HISS predicts that hafnium titanium platinum sulfide (HfTiPtS₆) in Cm has a theoretical smallest direct gap of 1.873 eV. DFT (PBEsol) predicts that K₅AgO₂Te in P4/mmm has a theoretical smallest direct gap of 1.641 eV. DFT (r2SCAN) predicts that BaSrNH in Cm (+1% biaxial strain in the (010) plane) has a theoretical smallest direct gap of 2.187 eV. DFT (r2SCAN) gives cesium cadmium scandium chloride (Cs₄CdSc₂Cl₁₂) in R3̄m (+2.25% shear strain between [11-20] and [1-100]) a theoretical smallest direct gap of 4.176 eV. DFT (r2SCAN) gives zinc-blende MgSe in F-43m (-1.5% biaxial strain in the (001) plane) a theoretical smallest direct gap of 3.346 eV. Experimentally, unstrained MgSe (zincblende, F-43m) has a band gap of 4.0 eV. BLYP gives Ga₂InPAs₂ in P3m1 (+3% biaxial strain in the (0001) plane) (remark: doubtful: the gap is so narrow that the bands may be crossed or inverted) a theoretical smallest direct gap of 0.085 eV. DFT (PBEsol) gives HgBe₃S₃Se in Pmm2 a theoretical smallest direct gap of 1.820 eV. GW (G0W0@r2SCAN) predicts that wurtzite MgS in P6₃mc has a theoretical smallest direct gap of 5.495 eV. PBE0 gives orthorhombic CaCl₂ in Pnnm a theoretical smallest direct gap of 7.850 eV. When CaCl2 (Pnnm) is measured, the band gap is 10.5 eV (single crystal, XPS and quantum yield). HSE06@PBE gives AlBN₂ in P4̄m2 (+1.5% biaxial strain in the (110) plane) a theoretical smallest direct gap of 4.482 eV. hybrid DFT (HSE06) predicts that CuH₂OCl in Pmma (remark: doubtful: it relaxed to a cell whose proportions differ from the given one's by over 8%) has a theoretical smallest direct gap of 2.792 eV. hybrid DFT (HSE06) predicts that Al₇NSb₆ in I4̄m2 has a theoretical smallest direct gap of 1.035 eV. HISS predicts that C₅FeO₅ in C2/c (+1% biaxial strain in the (001) plane) has a theoretical smallest direct gap of 5.474 eV. TM predicts that PbSnO3 in C2/m has a theoretical smallest direct gap of 2.179 eV. As measured, PbSnO3 (Fd-3m) has a band gap of 2.8 eV (powder, UV-vis diffuse reflectance). hybrid DFT (HSE06) predicts that Sn₃Ge₂Si₇ in P3m1 (-1% biaxial strain in the (11-20) plane) has a theoretical smallest direct gap of 0.677 eV. hybrid DFT (HSE06) gives Cs2K2Mg4Sb3As in I4mm a theoretical smallest direct gap of 1.664 eV, a reciprocal of the direction-averaged inverse hole effective mass of 0.518 mₑ, a Hill shear modulus of 12.26 GPa, a Young's modulus E in the Hill approximation of 30.11 GPa, a c11 of 51.01 GPa and a c12 of 8.32 GPa. vdW-DF2 gives C₂₀H₁₆Br₂ in P1̄ (at 3 GPa) a theoretical smallest direct gap of 3.174 eV. LAK predicts that ordered Cd₀.₄Zn₀.₆Se₀.₆Te₀.₄ in R3m has a theoretical smallest direct gap of 0.631 eV. PBEsol+D3 gives C6H7FO3 in P1 (at 2 GPa) a theoretical smallest direct gap of 4.972 eV. DFT (PBEsol) gives cesium telluride (Cs₂Te₃) in Cmc2₁ (-2% uniaxial strain along [100]) a theoretical smallest direct gap of 0.483 eV. DD-RSH-CAM predicts that C4H12I6O4Ta2 in P-1 (on the lattice of C4H12Br6O4Ta2) has a theoretical smallest direct gap of 3.059 eV. HSE12s predicts that In₂SSe₂ in R3m has a theoretical smallest direct gap of 1.226 eV. AM05 predicts that cadmium zinc selenide (Cd₅Zn₂Se₇) in R3m (+0.5% biaxial strain in the (0001) plane) has a theoretical smallest direct gap of 0.697 eV. PBE0 gives MgAlInSnO₆ in R3 a theoretical smallest direct gap of 5.235 eV.